DFT results

At the TASK level, SbInSe2Te (space group Cm) shows a calculated smallest direct gap of 0.369 eV. At the PBEsol+D3(BJ) level, ordered Mg0.25Zn0.75Se0.75Te0.25 (space group Amm2) (-3% (001) biaxial strain) shows a calculated smallest direct gap of 1.009 eV. According to HSE06 hybrid DFT, Zn2GeSiN4 (space group I-4) (-1% biaxial strain in the (001) plane) has a calculated smallest direct gap of 4.117 eV. According to B1WC, ordered AlP0.5Sb0.5 (space group R3m) (external pressure of 3 GPa) has a calculated smallest direct gap of 1.435 eV. In experiments on unstrained TiO2 (anatase, I41/amd), the smallest direct gap is 3.5 eV. According to DD-r²SCANH, anatase titania (shear strain of +3% between the [001] and [100] directions) has a calculated smallest direct gap of 4.295 eV. At the DFT (PBEsol) level, ordered LiIn0.5Al0.5Se0.5S1.5 (space group P1) (-1.6% (001) biaxial strain) shows a calculated smallest direct gap of 2.630 eV. Measurements on unstrained LaAlO3 (perovskite, R-3c) find a band gap of 5.6 eV. At the HISS level, rhombohedral lanthanum aluminum oxide (-1.6% [0001] uniaxial strain) shows a calculated smallest direct gap of 6.094 eV. When unstrained AgInO2 (3-layer polytype, R-3m) is measured, the smallest direct gap is 3.0 eV (powder, diffuse reflectance). According to DFT (PBEsol), 3R-silver indium oxide (-2% [11-20] uniaxial strain) has a calculated smallest direct gap of 0.981 eV. At the GLLB-SC level, ordered SrTa0.5Nb0.5F7 (space group Pm) (+1.5% (001) biaxial strain) shows a calculated smallest direct gap of 8.362 eV. At the HSE06 hybrid DFT level, InB4NAs4 (space group R3m) (-2.4% (10-10) biaxial strain) shows a calculated smallest direct gap of 1.088 eV, an energy relative to the unstrained cell of 18.32 meV/atom and a mean in-plane stress, positive in tension of -9.044 GPa. When unstrained WSe2 (2H, P63/mmc) is measured, the smallest direct gap is 1.71 eV (77 K, A exciton transition energy, exciton binding not added). According to evGW@r²SCAN, 2H-tungsten diselenide (+3% (0001) biaxial strain) has a calculated smallest direct gap of 1.694 eV. According to HSE06 hybrid DFT, In2Ga5P6Sb (space group R3m) has a calculated smallest direct gap of 0.636 eV and a hole mass (harmonic mean over directions) of 0.208 m_e. According to HSE06 hybrid DFT, ilmenite-type calcium metaplumbate has a calculated smallest direct gap of 3.183 eV and a hole mass (harmonic mean over directions) of 2.794 m_e. According to B3LYP, PbGaAlO4 (space group P4/nbm) has a calculated smallest direct gap of 4.054 eV, a shear modulus (Hill average) of 26.73 GPa, a Young's modulus (Hill average) of 70.82 GPa, an elastic constant C11 of 102.9 GPa, an elastic constant C12 of 39.84 GPa and an elastic constant C13 of 21.73 GPa. According to evGW@r²SCAN, ordered CsCuTe0.75Se0.25 (space group Cm) (-4.5% [100] uniaxial strain) has a calculated smallest direct gap of 2.424 eV. At the DD-r²SCANH level, Li3MoO3F3 (space group R3) shows a calculated smallest direct gap of 7.690 eV. According to HSE06 hybrid DFT, LiSnBr3 (space group P21/m) (shear strain of +2.25% between the [100] and [010] directions) has a calculated smallest direct gap of 3.527 eV. According to HSE06 hybrid DFT, calcium titanate-type magnesium aluminum oxide has a calculated smallest direct gap of 7.126 eV. At the r2SCAN meta-GGA level, RaMgPH (space group P3m1) (under biaxial strain of +1% in the (0001) plane, other dimensions fixed) shows a calculated smallest direct gap of 2.655 eV. Experimentally, Ga2ZnGeN4 (alloy, P63mc) has a band gap of 3.02 eV. At the r2SCAN meta-GGA level, Ga2ZnGeN4 (space group I-4) shows a calculated smallest direct gap of 1.962 eV. At the rVV10 level, O1-nickel dioxide (uniaxial strain ∥ [1-100]: +1.6%, transverse dimensions constant) (remark: doubtful: it relaxed to a cell whose proportions differ from the given one's by over 8%) shows a calculated smallest direct gap of 0.802 eV. Experiment gives unstrained ZnS (sphalerite, F-43m) a band gap of 3.54 eV (298 K). At the PBEsol+U+D3(BJ)-ATM level, zincblende zinc(II) sulfide (-2% [001] uniaxial strain) shows a calculated smallest direct gap of 2.329 eV. When Ga0.2Al0.8Sb (alloy, F-43m) is measured, the band gap is 1.49 eV (300 K, cast ingot, p-type 8.6e17 to 2.8e18 cm-3, optical). At the r²SCAN0 level, ordered Ga0.2Al0.8Sb (space group I-4m2) shows a calculated smallest direct gap of 2.213 eV. According to r2SCAN meta-GGA, ordered InP0.6As0.2Sb0.2 (space group Cm) (under biaxial strain of +2.25% in the (001) plane, other dimensions fixed) (remark: doubtful: the gap is so narrow that the bands may be crossed or inverted) has a calculated smallest direct gap of 0.113 eV. According to DD-r²SCANH, Na2LaSbTe4 (space group P2/m) has a calculated smallest direct gap of 1.952 eV. Measurements on unstrained Mg2Si (antifluorite, Fm-3m) find a smallest direct gap of 2.27 eV (E0 transition at k = 0, tentative assignment, electroreflectance). According to r²SCANh, Mg2Si (space group Fm-3m) (-1.2% uniaxial strain along [001]) has a calculated smallest direct gap of 2.917 eV. Experimentally, Cd0.4Zn0.6O (alloy, wurtzite, P63mc) has an optical gap of 2.95 eV (direct, electrodeposited polycrystalline film, optical transmission). According to GW (G0W0 from HSE06), Cd2Zn3O5 (space group Cm) has a calculated smallest direct gap of 1.817 eV. According to r²SCAN-L, Al2NP (space group Pmn21) (at the lattice parameters of Ga2NP) has a calculated smallest direct gap of 0.532 eV. At the HSE06 hybrid DFT level, ordered Ge0.25Si0.75 (space group I-42d) (-3% [100] uniaxial strain) shows a calculated smallest direct gap of 1.081 eV, an energy relative to the unstrained cell of 7.366 meV/atom and a uniaxial stress, positive in tension of -3.701 GPa. At the HSE06 hybrid DFT level, K4PtP2S8 (space group P-1) shows a calculated smallest direct gap of 3.288 eV. According to PBE0-1/3+SOC, CdZn3W4S16 (space group P2) has a calculated smallest direct gap of 0.968 eV. At the r²SCANh level, HgCd3S4 (space group R3m) (on the lattice of HgZn3S4) shows a calculated smallest direct gap of 1.823 eV.